DFT results

With PET-OMat-S (machine-learned potential), we obtain for MoZr2TiN2 (Amm2, No. 38) a formation energy of -1.09 eV/atom.
With r2SCAN+D3(BJ), we obtain for AgH4WNS4 (I-4, No. 82) a median energy of the optical transitions of 5.000 eV.
Calculations on Zr8Ru3Pd (P4/mmm, No. 123) (cell parameters taken from Ti8Ru3Pd) with HSE yield a calculated band gap of 0.00 eV.
Calculations on WSnSe4 (Cm, No. 8) with rVV10 yield a formation energy of -0.16 eV/atom.
With GGA-PBEsol, we obtain for Sn3PtS7Te (R3m) (+3% uniaxial strain along [0001]) a hole mass (harmonic mean over directions) of 0.814 m_e, an energy relative to the unstrained cell of 5.905 meV/atom and a uniaxial stress, positive in tension of 2.709 GPa.
Calculations on Nb3W (Immm, No. 71) with PET-OMat-S (machine-learned potential) yield a volume of 17.7 Å³/atom.
Calculations on EuCo4P3 (P4/mmm, No. 123) (biaxially strained by +2% in the (001) plane) with r²SCAN yield a magnetic moment of 0.86 μB/atom.
Calculations on NaAlO2 (P6_3/mmc, No. 194) with GGA-PBEsol (remark: doubtful) yield a hole mass (harmonic mean over directions) of 1.030 m_e.
With GGA-PBEsol, we obtain for TiVRh (P2/c, No. 13) (biaxially strained by -1.5% in the (001) plane) a density of states within about 0.4 eV of the Fermi level of 1.018 states/eV per atom, an energy relative to the unstrained cell of 5.605 meV/atom and a mean in-plane stress, positive in tension of -4.351 GPa.
With r2SCAN+D3(BJ), we obtain for C14H4Te12 (P-1) (at 3 GPa) a longest distance from H to its first shell of neighbours of 1.086 Å and a change in volume of -13.08 %.
With PBEsol+D3(BJ), we obtain for C14H14Cl2ZnN2O (P-1) (remark: doubtful) a hole mass (harmonic mean over directions) of 2.267 m_e.
With r²SCAN, we obtain for NaPdTl2F6 (I4/mmm, No. 139) a density of states within about 0.2 eV of the Fermi level of 0.507 states/eV per atom.
With PBEsol+DMFT, we obtain for FePt2Zn (P4/mmm, No. 123) (biaxially strained by -1.2% in the (001) plane) a largest lasting moment of a d shell in the paramagnet of 2.656 μB and a largest instantaneous moment of a d shell of 2.857 μB.
Experimentally, ScCuO2 (R-3m) has an optical gap of 3.88 eV (3-layer polytype, powder, UV-vis absorption spectra). With DD-PBE0, we obtain for delafossite ScCuO2 (R-3m) a calculated smallest direct gap of 3.684 eV.
Calculations on Rh3In4 (R-3m, No. 166) with LDA yield a density of states within about 0.2 eV of the Fermi level of 0.489 states/eV per atom.
Calculations on TiAgGa (P6_3/mmc, No. 194) with WC yield a density of states within about 0.2 eV of the Fermi level of 0.917 states/eV per atom.
With PET-OMat-S (machine-learned potential), we obtain for Ta2VWC3 (Cm, No. 8) a bulk modulus of 264 GPa.
With HSE, we obtain for BaMg2P2O8 (P-3, No. 147) (biaxially strained by -3% in the (0001) plane) a calculated band gap of 6.80 eV.
Calculations on In8As7Sb (I-42m) with MACE-MPA-0 (machine-learned potential) (remark: without LO-TO splitting) yield a highest zone-center phonon of 210 cm-1.
With r2SCAN+rVV10, we obtain for ordered PtSe1.6Te0.4 (P3m1, No. 156) a lattice constant a of 3.808 Å, a lattice constant c of 25.93 Å, a density of 9.497 g/cm³ and a mean distance to the nearest neighbour of 2.554 Å.
Calculations on K2Ag2TiS4 (C222, No. 21) (C222 atomic arrangement with 100% mixed pairs) with HSE yield a calculated band gap of 2.49 eV.
With PET-OMAD-S (machine-learned potential), we obtain for Ti4TaC5 (I4/m, No. 87) (at p = 5 GPa) a volume of 9.9 Å³/atom.
With r²SCAN, we obtain for In2TeS (Ima2) (+2.4% biaxial strain in the (001) plane) an energy relative to the unstrained cell of 4.709 meV/atom and a mean in-plane stress, positive in tension of 1.055 GPa.
Calculations on ordered SnZn0.5Cd0.5Te2 (P3m1, No. 156) (biaxially strained by +1% in the (0001) plane) with vdW-DF yield a calculated smallest direct gap of 0.477 eV.